Computed values

Measurements on Mn2P2O7 (C2/m) find a volume of 11.45 Å³/atom (diffraction). We ran r2SCAN on thortveitite-type dimanganese diphosphate [C2/m, monoclinic] and found that its atomic volume is 11.4 Å³/atom.
We ran HSE06 on Mg3RuPd2InPb2 [Amm2] and found that its atomic volume is 19.3 Å³/atom.
When HfTiVN4 [Cmc21] is calculated with HSE06, the atomic volume is 9.9 Å³/atom.
When K2CuAgHf2O6 [Amm2, orthorhombic] is calculated with PBEsol, the atomic volume is 15.9 Å³/atom.
When C14H8Se2 (P21/c) at ambient pressure is measured, the volume is 12.07 Å³/atom (298 K, diffraction). We ran r²SCAN+D3(BJ) on C14H8Se2 [P2_1/c, monoclinic] (at 3 GPa) and found that its atomic volume is 9.8 Å³/atom.
We ran PBEsol on Sc2MnCuAl4 [Amm2, orthorhombic] and found that its atomic volume is 16.2 Å³/atom.
When Ba2La2Cu2Se3S3 [Pm, monoclinic] (+1.5% biaxial strain in the (001) plane) is calculated with PET-MAD-S 1.6+D3(BJ) (machine-learned potential), the atomic volume is 27.9 Å³/atom.
When Co3Al2Si [P4/mmm, tetragonal] (no spin) is calculated with PBEsol, the atomic volume is 11.0 Å³/atom.
We ran r2SCAN on MgHg2Se3 [Cc] and found that its atomic volume is 28.4 Å³/atom.
We ran PBEsol on Mg4Mo2N [I4/mmm, tetragonal] and found that its atomic volume is 17.2 Å³/atom.
When Zr2InTe4 [P2/m] is calculated with HISS, the atomic volume is 34.0 Å³/atom.
As measured, C5H11NO2 (P21/c) at ambient pressure has a volume of 8.79 Å³/atom (100 K, diffraction). We ran r²SCAN+D3(BJ) on C5H11NO2 [P21/c] (at 6 GPa) and found that its atomic volume is 6.5 Å³/atom.
We ran HSE12 on PdCoSn6 [R-3] and found that its atomic volume is 23.3 Å³/atom.
When CoPt2Ni3 [Pmmm, orthorhombic] (at 4 GPa) is calculated with r2SCAN, the atomic volume is 12.2 Å³/atom.
When Ag2HfSO6 [Fm-3m, cubic] (at 7.5 GPa) is calculated with r²SCANh, the atomic volume is 10.0 Å³/atom.
When Cr2Ru3Sn [P4/mmm, tetragonal] is calculated with WC (remark: doubtful), the atomic volume is 13.9 Å³/atom.
We ran LDA on WTiIr2O8 [Cmm2, orthorhombic] (+1% biaxial strain in the (100) plane) and found that its atomic volume is 10.7 Å³/atom.
We ran HISS on Ti4CoNiAl5 [Pm, monoclinic] (-3% biaxial strain in the (010) plane) and found that its atomic volume is 14.4 Å³/atom.
We ran HSE06+D3(BJ) on W3ZrS6Te2 [Imm2, orthorhombic] and found that its atomic volume is 19.3 Å³/atom.
We ran PBEsol on CsMg4SbBi2 [P4/mmm, tetragonal] and found that its atomic volume is 32.1 Å³/atom.
When Ba2SrRu3O9 [R-3m] is calculated with r2SCAN, the atomic volume is 13.4 Å³/atom.
When BaCa2Zn2CdSn [R3m, rhombohedral] is calculated with r2SCAN, the atomic volume is 29.1 Å³/atom.
We ran rigid-ion Morse (force field) on CaNiO2 [P4/mmm] (at 4 GPa) (remark: doubtful: it relaxed to a cell whose proportions differ from the given one's by over 8%) and found that its atomic volume is 11.7 Å³/atom.
When FeMnPt4Ni4 [P4mm] is calculated with PBEsol (remark: not the ground state), the atomic volume is 12.6 Å³/atom.